Within DFT-HSE06, YBr3(ClO2)2 [C2/m] is found to have a calculated E_g^dir of 2.81 eV.
RhTeCl [#12] was studied in DFT-HSE06, where its calculated E_g^dir equals 1.72 eV. Experimentally, it has a band gap of 0.7 eV (295 K, transmission EELS excitation onset).
NaBaLuF6 [I-4] was studied in DFT-HSE06, where its calculated E_g^dir equals 8.79 eV.
In3ICl2 [#12] was studied in r2SCAN+rVV10, where its calculated E_g^dir equals 1.24 eV.
Within DFT-r2SCAN, hexagonal ZnTe [#186] is found to have a calculated E_g^dir of 1.83 eV. In experiments on ZnTe (P63mc), the band gap is 2.3 eV (nanostructure, micro-photoluminescence of single nanowires at room temperature).
Within r2SCAN+rVV10, PtLaSrAs [#160] is found to have a calculated E_g^dir of 0.87 eV.
ThSrO3 [#221] was studied in DFT-HSE06, where its calculated E_g^dir equals 3.41 eV, its density ρ equals 6.55 g/cm3 and its E_compound − E_competing phases equals 324 meV/atom. Experimentally, ThSrO3 (orthorhombic perovskite, Pnma) has a density of 7.07 g/cm³ (theoretical density).
Ga2K2Sb2O7 [#147] was studied in DFT-HSE06, where its calculated E_g^dir equals 4.65 eV.
Within DFT-HSE06, AlNa3P2 [#72] is found to have a calculated E_g^dir of 2.35 eV.
Within DFT-HSE06, pyrite-type OsS2 [#205] is found to have a calculated E_g^dir of 1.15 eV.
rutile-type ZnF2 was studied in DFT-r2SCAN, where its calculated E_g^dir equals 4.28 eV. Experiment gives it a band gap of 7.0 eV.
Li2CaSiO4 [I-42m] was studied in DFT-HSE06, where its calculated E_g^dir equals 7.73 eV.
Sc2(SO4)3 [R-3c] was studied in DFT-HSE06, where its calculated E_g^dir equals 6.66 eV.
orthorhombic CaCl2 [#58] was studied in DFT-HSE06, where its calculated E_g^dir equals 7.03 eV. Measurements on it find a band gap of 10.5 eV (single crystal, XPS and quantum yield).
LuTlLi2O4 [#11] was studied in DFT-r2SCAN, where its calculated E_g^dir equals 2.00 eV.
Within r2SCAN+rVV10, Cs2GeTe2S [#12] is found to have a calculated E_g^dir of 1.72 eV.
Within DFT-HSE06, ScOBr [Cmcm] is found to have a calculated E_g^dir of 4.95 eV.
Within DFT-HSE06, CsP2ON3 [#46] is found to have a calculated E_g^dir of 5.48 eV.
Ag2SiP2 [I-42d] was studied in DFT-HSE06, where its calculated E_g^dir equals 0.63 eV.
Li2BeF4 [I-42m] was studied in DFT-HSE06, where its calculated E_g^dir equals 10.38 eV.
Within DFT-HSE06, Mn3GeTe4 [#166] is found to have a calculated E_g^dir of 1.64 eV.
Within DFT-HSE06, NaSn4P3O12 [#161] is found to have a calculated E_g^dir of 4.76 eV.
W2Ba3O9 [#167] was studied in DFT-HSE06, where its calculated E_g^dir equals 5.08 eV and its calculated E_g^SOC equals 4.98 eV.
Within DFT-HSE06, wurtz-kesterite SnZnLi2S4 is found to have a calculated E_g^dir of 3.38 eV. Experiment gives SnZnLi2S4 (Pc) a band gap of 2.87 eV (powder, diffuse reflectance).
rhombohedral g-C3N4 was studied in DFT-HSE06, where its calculated E_g^dir equals 2.80 eV.
Within DFT-HSE06, BaSnF6 [R-3] is found to have a calculated E_g^dir of 7.92 eV.
Within DFT-HSE06, Li3B4N5 [Cm] is found to have a calculated E_g^dir of 1.21 eV.
Within DFT-HSE06, Li2B3N3Br2 [#150] is found to have a calculated E_g^dir of 4.96 eV.
CdI2-type ZnO2H2 was studied in DFT-HSE06, where its calculated E_g^dir equals 4.90 eV.
Within DFT-HSE06, Ga4FeAs4Se [#8] is found to have a calculated E_g^dir of 1.29 eV.
SnGeF4 [#13] was studied in DFT-HSE06, where its calculated E_g^dir equals 4.67 eV.
Within DFT-HSE06, antifluorite Li2S [Fm-3m] is found to have a calculated E_g^dir of 5.40 eV.